Simulation summary

LiTi₉Ta₄NS₂₅ (P3) / r²SCAN / formation energy -1.42 eV per atom
CuZn₂GaTe₄ (Pc), (210) surface plane / r²SCAN / surface energy 0.31 J/m²
V₁₃O₃₁ (P6̄) / r2SCAN+D4 (remark: the magnetic order is undecided) / largest atomic moment 0.60 μB / magnetisation 0.06 T / size of the spin polarisation at Fermi level 100 %
SrPb₂NdAlTi₃O₁₂ (C2/c) / r²SCAN (remark: 4f moments left out) / net magnetic moment 0.00 μB per atom
BaSrC3 (P-1), (02-1) surface / r2SCAN+rVV10 / surface energy 0.72 J/m²
NaAgF4 (Cmc21), (010) surface / HSE06, as a correction to r2SCAN+rVV10 / ionisation energy by HSE06 10.22 eV / electron affinity by HSE06 at the most stable face 6.63 eV
Sr₅Pt₂Zn₅ (C2/m), neutral V_{Zn} center, Zn-rich conditions / r²SCAN / formation energy 0.52 eV
LiSr₄BiTe₃ (Pmmn), (101) surface plane / r²SCAN / surface energy 0.46 J/m²
Au₂In₃Sn (Pn3̄m) / r²SCAN / net magnetic moment 0.00 μB per atom
CO2 (Pnma) / r2SCAN+rVV10 / hole self-trapping energy 0.23 eV / depth of the self-trapped hole's level 0.85 eV
UTe₁₅O₄₈ (R3̄) / DD-r2SCANH with spin-orbit coupling / computed band gap 3.73 eV
TaAs (I4₁md) / r²SCAN / formation energy -0.64 eV per atom
In₈Ga₆MoSiF₃₂ (C2/m) / r²SCAN / formation energy -2.51 eV per atom
Ba₃GeO₅ (I4/mcm) / an estimate of Ce³⁺'s light (r2SCAN+U ΔSCF and a learned potential's force constants) / estimated Stokes shift of Ce³⁺ 0.46 eV / estimated width of each of Ce³⁺'s two emission bands at 300 K 272 meV
Bi₂Se₃ (Pmmn) / r2SCAN+rVV10 / volume 30.1 Å³ per atom [measured: Bi2Se3 (R-3m): volume = 28.38 Å³/atom (diffraction)]
Cs₂CuBi (Cmcm) / r²SCAN / density 5.25 g/cm³ / cohesive energy 2.21 eV/atom
KLi₂Ti₄Si₈O₂₄ (P1̄), (001) surface plane / r²SCAN / surface energy 0.03 J/m²
Ca₆VMo₅O₂₄ (P1̄) / r2SCAN+U / bulk modulus 84 GPa
Y₂₃Al₈RhO₄₈ (P1) / r²SCAN / formation energy -3.63 eV per atom
weberite-type Gd₃NbO₇ (Cmcm) / r2SCAN+rVV10 (remark: the magnetic order is undecided) / largest atomic moment 6.87 μB / magnetisation 0.00 T / lead of parallel spins over the best other order -3 meV per magnetic atom
MgSi2O5 (Cmme) / r²SCAN / net magnetic moment 0.00 μB per atom
Na₆TiO₄(O₂)₂ (P2₁/m) / r²SCAN / formation energy -1.65 eV per atom
AuVO₃ (Pnna) / r2SCAN+U / density 4.83 g/cm³ / energy above competing phases 94 meV/atom
Zr2TaSn2C2 (P-3m1) / r²SCAN / density 8.70 g/cm³ / energy above competing phases 51 meV/atom / cohesive energy 6.50 eV/atom / states at Fermi level 0.34 per eV per atom